DFT results

N3 Sc2 Y1 (space group No. 164), +2% uniaxial deformation along [0001] | r2SCAN | computed min. direct gap 1.122 eV
Ge1 N8 Si5 (space group No. 82) | optB88-vdW | computed min. direct gap 3.937 eV
orthorhombic ZnSiN2 (space group Pna21), +0.5% biaxial strain in the (001) plane | TPSS | computed min. direct gap 3.732 eV
boron phosphide (BP) (space group No. 187) | HSE06@PBE | computed min. direct gap 1.239 eV; vs measured: BP (F-43m): smallest direct gap = 4.25 eV (film, photo- and electroreflectance)
ilmenite-type manganese metastannate | LDA (remark: doubtful: the gap is so narrow that the bands may be crossed or inverted) | computed min. direct gap 0.143 eV
Mg2SnGeO4 (space group Cm) | PBEsol | computed min. direct gap 2.155 eV
InGaAl2Sb4 (space group Cm), +1% uniaxial strain along [001] | PBE+D3 | computed min. direct gap 0.401 eV
Al1 As6 Ga5 (space group No. 6), using the Ga₅AlP₆ cell parameters | PBEsol | computed min. direct gap 1.112 eV
B2NP (space group P-4m2) | PBE+D3(BJ) | computed min. direct gap 0.428 eV
HfSnS4, sheet | RPBE | computed min. direct gap 0.976 eV
Hf2 O8 Sn1 Zr1 (space group No. 115) | mBJ | computed min. direct gap 4.304 eV
silver metavanadate (AgVO₃) (space group No. 227) | HSE06 | computed min. direct gap 2.240 eV
La2Y2Al2O9 (space group P3m1) | LDA | computed min. direct gap 2.062 eV
In2CdSnO4 (space group P4mm) | optB88-vdW | computed min. direct gap 0.346 eV
Ba2 O6 Ti1 Zr1 (space group No. 123), +2% uniaxial deformation along [001] | r2SCAN | computed min. direct gap 2.380 eV
gamma-tellurium dioxide, +2% (100) biaxial strain, out-of-plane dimension fixed | PBE0@PBE | computed min. direct gap 5.083 eV; vs measured: unstrained TeO2 (alpha-TeO2 (paratellurite), P41212): smallest direct gap = 3.79 eV (powder, diffuse reflectance spectroscopy)
TaNbN2 (space group Imm2) | mBJ | computed min. direct gap 0.860 eV
zinc-blende magnesium sulphide | rVV10 | computed min. direct gap 3.342 eV
Sn2SSe (space group Amm2) | HSE03 (remark: doubtful: the k-points may have missed a band edge, or a crossing of bands) | computed min. direct gap 0.905 eV
calcite-type gallium borate, -0.5% uniaxial deformation along [11̄00] | HSE06@PBE | computed min. direct gap 6.067 eV
magnesium germanium nitride (MgGeN₂) (space group No. 156) | HSEsol | computed min. direct gap 1.225 eV; vs measured: MgGeN2 (Pna21): band gap = 4.28 eV (film, optical transmittance)
Ge1 S2 Se2 Si1, sheet | PBE (remark: doubtful: the gap is so narrow that the bands may be crossed or inverted) | computed min. direct gap 0.305 eV
Bi1 Sb1 Se4 Sn1, sheet | PBE | computed min. direct gap 0.873 eV
ScInN2 (space group P3m1) | GW (G0W0@PBE) | computed min. direct gap 2.043 eV
aluminium niobate (AlNbO₄) (space group No. 115), at a pressure of 10 GPa | PBE | computed min. direct gap 2.285 eV
1T-HfSe2 (space group P-3m1), at 1 GPa | GW (G0W0@PBE) | computed min. direct gap 2.239 eV; vs measured: HfSe2 (1T, P-3m1) at ambient pressure: smallest direct gap = 2.02 eV (reflectivity)
In2AlP2As (space group Cm), +2% uniaxial strain along [010], other dimensions held | PBE0 | computed min. direct gap 2.356 eV
C8 Si5 Zr3 (space group No. 81), +1.5% (100) biaxial strain | HSE06@PBE | computed min. direct gap 1.136 eV
Al1 As1 Ga2 P2 (space group No. 119), using the In₂AlP₂As cell parameters | PBEsol | computed min. direct gap 0.518 eV
tetragonal bismuth chloride oxide, +1.5% uniaxial deformation along [110] | LDA | computed min. direct gap 2.680 eV; vs measured: unstrained BiOCl (P4/nmm): smallest direct gap = 3.5 eV (298 K, optical absorption)
Ga1 In1 Se2 (space group No. 186) | GW (G0W0@PBE) | computed min. direct gap 1.180 eV
Pd1 Pt1 Se4 (space group No. 14) | HSEsol | computed min. direct gap 1.284 eV